Simulation summary

Compound	Symmetry	System	Functional	Result	measured
Al5C3N	P6_3mc	under biaxial strain of +1% in the (0001) plane	LDA	volume per atom 11 Å^3/atom	unstrained Al5C3N (P63mc): volume = 11.22 Å³/atom (diffraction)
HgTl2SnI4	C2/m	-	r2SCAN	mean bond length at the Tl site for 8-fold coordination 3.577 angstrom	-
TiVGe (titanium vanadium germanide)	I4/mmm	uniaxial strain ∥ [100]: +1%, transverse dimensions constant	OFR2	calculated band-gap energy 0.0 eV	-
YRuZn	P-6m2	-	r2SCAN+SOC	volume per atom 19 Å^3/atom	-
ZrSn2S3Se3	P3m1	-	HSE06+D3(BJ)	calculated min. direct gap 1.500 eV; reciprocal of the direction-averaged inverse hole effective mass 0.545 m_0; G_VRH 26.69 GPa; polycrystalline Young's modulus (Hill) 66.14 GPa; c11 135.2 GPa; c12 32.42 GPa	-
RbK4AuSb2 (rubidium potassium gold antimonide)	R-3m	-	HSE06	volume per atom 38 Å^3/atom	-
TaCo2B4	Immm	-	HSE06	lowest optical phonon frequency at Γ (imaginary shown as negative) 174.9 1/cm	-
Ta3In	P4/mmm	-1.2% biaxial strain in the (100) plane	PBEsol	volume per atom 18 Å^3/atom	-
V-Cr-W compound V8Cr3W	C2/m	-	PBEsol	mean bond length at the Cr site for 14-fold coordination 2.702 angstrom; mean bond length at the W site for 14-fold coordination 2.712 angstrom	-
ordered AgBiS1.5Se0.5	C2	with the lattice vectors of Ag2Tl2S3Se	GW (G0W0@HSE06)	calculated min. direct gap 1.232 eV	-
CdSbP	C2	-	PBEsol	G_VRH 20.16 GPa; polycrystalline Young's modulus (Hill) 51.81 GPa; Poisson's ratio (Voigt–Reuss–Hill average) 0.285; longitudinal wave velocity of the polycrystalline aggregate 3.431 km/s; aggregate shear-wave velocity VS 1.882 km/s	-
MgCdSe2	R3m	-2.4% uniaxial strain along [0001]	GLLB-SC	calculated min. direct gap 2.653 eV	-